Simulation summary

Task: estimate the HSE06+D3 result for strontianite (SrCO₃) [Pnma].
Answer: highest Γ-point phonon frequency without LO–TO splitting (HSE06) 1614 cm-1, fraction of the total IR intensity in the strongest line (HSE06) 39 %, integrated molar absorption coefficient of the strongest IR line at the HSE06 level 1194 km/mol per formula unit, volume-normalised total infrared band strength at the HSE06 level 48.04 km/mol per Å³ and frequency ω of the mode with the highest IR intensity at the HSE06 level 1511 cm-1
Measurements on it find a highest zone-centre phonon of 1546 cm⁻¹ (298 K, Raman spectroscopy).

Task: estimate the DFT (r2SCAN) result for SrNi₃Ge₂ [P6₃/mmc].
Answer: bulk modulus B 101 GPa

Q: What does DFT (PBEsol) give for BeCdSn2P4 [I-4] (temperature: 300)?
A: The c-axis lattice thermal conductivity at 300 K (BTE, PBEsol) is 16.59 W/(m K).

Task: estimate the r2SCAN with the gap of HSE06, with independent particles result for Tl₂PbO₄ [Pnma].
Answer: film k at 193 nm 1.50 and film refractive index at 193 nm 2.20

Task: estimate the Boltzmann equation in r2SCAN+U result for AlMoO₄ [Cmmm] (remark: without scattering by spins).
Answer: κL,max/κL,min at 300 K from the r²SCAN+U phonon BTE 1.31, lattice thermal conductivity along the least conductive direction at 300 K (BTE, r2SCAN+U) 18.29 W/(m K), r2SCAN+U BTE lattice thermal conductivity κ_lat at 300 K, averaged over x, y and z 21.83 W/(m K) and κl,avg at T = 300 K and grain size d = 50 nm from r²SCAN+U 11.9 W/(m K)

Q: What does r2SCAN's bands fitted to HSE06's (with spin-orbit coupling) give for CdGeP₂ chalcopyrite?
A: The Eg used (HSE06+SOC) is 1.95 eV.

Task: estimate the PBE0 result for MgS [F4̄3m].
Answer: DFT-PBE0 energy gap Eg 5.26 eV

Q: What does HSE06+D3 give for Li3BS3 [Pnma] (remark: with a line 98% as strong at 73 cm⁻¹)?
A: The HSE06 Raman shift of the most intense line is 463 cm-1.

Q: What does r2SCAN+rVV10 give for Tl₃AsS₃ [R3m]?
A: The mass per unit volume is 7.05 g/cc, the decomposition energy (negative if stable) is -26 meV/atom and the cohesive energy per atom is 3.16 eV atom⁻¹.
In the lab, it shows a density of 7.04 g/cm³ (ellisite, X-ray density, X-ray diffraction).

Q: What does DFT (r2SCAN) give for the (0001) surface of BaMnTeO6 [P-31c]?
A: The E_surf is 0.93 J/m².

Task: estimate the r2SCAN's bands fitted to HSE06's (with spin-orbit coupling) result for Cd₂ZnS₃ [Cc].
Answer: Eg used (HSE06+SOC) 2.43 eV

Q: What does r2SCAN+rVV10 give for MgTiN₂ [R3̄m]?
A: The mass per unit volume is 4.28 g/cc, the decomposition energy (negative if stable) is -126 meV/atom and the cohesive energy per atom is 5.71 eV atom⁻¹.

Q: What does hybrid DFT (HSE06) give for BiAsO4 [P21/c]?
A: The ε(0) is 39.1.

Q: What does DFT (r2SCAN) give for SrCuScTe₃ [Cmcm]?
A: The bulk modulus B is 44 GPa.

Task: estimate the DFT (r2SCAN) result for InAl(BO₃)₂(011̄2) [R3̄].
Answer: E_surf 1.25 J/m²

Q: What does optB86b-vdW give for Rb₂Se₃ [Cmc2₁]?
A: The mass per unit volume is 4.15 g/cc and the decomposition energy (negative if stable) is -42 meV/atom.

Task: estimate the DFT (r2SCAN) result for rock-salt InN(210).
Answer: E_surf 1.36 J/m²

Task: estimate the TASK result for ordered ZnTe₀.₅Se₀.₅ [P3m1].
Answer: calculated Eg^dir − Eg (TASK) 0.00 eV

Q: What does r2SCAN+rVV10 give for NbFeGe [P6̄2m]?
A: The ΔEf is -0.37 eV atom⁻¹.

Task: estimate the Boltzmann equation in r2SCAN result for Mg₂ZnTe₃ [Cc].
Answer: lattice thermal conductivity anisotropy κ_max/κ_min at 300 K (r2SCAN) 1.12, lattice thermal conductivity along the least conductive direction at 300 K (r2SCAN) 10.25 W/(m K), mean relative phonon linewidth at 300 K (r2SCAN) 0.9 % and average κL at 300 K (BTE, r2SCAN) 10.74 W/(m K)

Task: estimate the Boltzmann equation in the hybrid HSE06 result for CuAu-I ordered InGaAs2 [P-4m2].
Answer: κC/(κP + κC) at 300 K (phonon BTE, HSE06) 0.00 %, highest-to-lowest directional ratio of lattice thermal conductivity κl at 300 K obtained by solving the BTE with HSE06 1.17, HSE06 Boltzmann-transport lattice thermal conductivity κl along the poorest-conducting direction at 300 K 19.96 W/(m K), mode-averaged relative phonon linewidth ⟨Γ/ω⟩ (HSE06 + BTE, 300 K) 0.80 % and average lattice thermal conductivity at 300 K (HSE06) 22.2 W/(m K)
When In0.5Ga0.5As (alloy, F-43m) is measured, the thermal conductivity is 0.05 W/(cm K) (polycrystal, lattice part, minimum of the alloy series).

Q: What does r2SCAN with independent particles and HSE06's gap, at long wavelengths give for Ag₂CdSiTe₃S [Cm]?
A: The IPA birefringence Δn(0) in the static limit is 0.134 and the independent-particle refractive index in the long-wavelength limit is 2.81.

Task: estimate the DFT (r2SCAN) result for Sr₂CuMnO₃S [P4/nmm] (remark: the magnetic order is undecided).
Answer: total magnetic moment per atom 0.50 μ_B/atom

Q: What does DFT (r2SCAN) give for Sc3Mg2Tc [P-3m1] (spin-orbit: if heavy)?
A: The ρph(300 K) along the best-conducting direction (r2SCAN, SOC-corrected where applicable) is 41.18 micro-ohm cm, the resistivity anisotropy ρ_max/ρ_min (r2SCAN, with any spin-orbit correction) is 1.29, the phonon-limited resistivity at 77 K from the Ziman formula (r2SCAN, including any spin-orbit correction) is 7.54 micro-ohm cm, the d ln ρe-ph/dT at T = 300 K (r2SCAN, SOC-corrected where applicable) is 0.361 % per K, the r2SCAN Drude scattering time τ of electrons at 300 K, including any SOC correction is 12.7 fs and the Drude plasma frequency from r2SCAN, SOC-corrected where applicable is 2.94 eV.

Q: What does r2SCAN+rVV10 give for HfOS [P2₁3]?
A: The ΔEf is -2.85 eV atom⁻¹.

Task: estimate the hybrid DFT (HSE06) result for MgBe₂Se₃ [Cc].
Answer: total magnetic moment per atom 0.00 μ_B/atom

Task: estimate the DFT (r2SCAN) result for the (001) surface of Cu2MgSnSe4 [I-42m].
Answer: ionization energy 5.06 eV

Task: estimate the Boltzmann equation in r2SCAN+rVV10 result for SiTeS [Pbam] (temperature: 300) (remark: relaxed again to a b axis 13% shorter than its try's).
Answer: average κL at 300 K (BTE, r2SCAN) 2.33 W/(m K), lattice thermal conductivity along the least conductive direction at 300 K (r2SCAN) 0.55 W/(m K), lattice thermal conductivity anisotropy κ_max/κ_min at 300 K (r2SCAN) 10.67, mean relative phonon linewidth at 300 K (r2SCAN) 2.5 % and relative coherence contribution to the lattice thermal conductivity at 300 K (BTE, r2SCAN) 3.57 %

Task: estimate the DFT (r2SCAN) result for LaGaBi₂ [P6/mmm].
Answer: total magnetic moment per atom 0.00 μ_B/atom

Task: estimate the strained cells' levels (r2SCAN, without spin-orbit coupling) result for RbCu3Se2 [P-3m1].
Answer: deformation potential constant E1 for electrons 1.7 eV

Q: What does r2SCAN, with independent particles give for La₂InN [Cmcm] (gap: HSE06)?
A: The thickness giving an optical density (OD) of 3 at a wavelength of 193 nm is 68 nm, the film refractive index at 193 nm is 1.29 and the film k at 193 nm is 1.63.

Task: estimate the r2SCAN+U result for GeVO(PO₄) [P2₁/c].
Answer: total magnetic moment per atom 0.00 μ_B/atom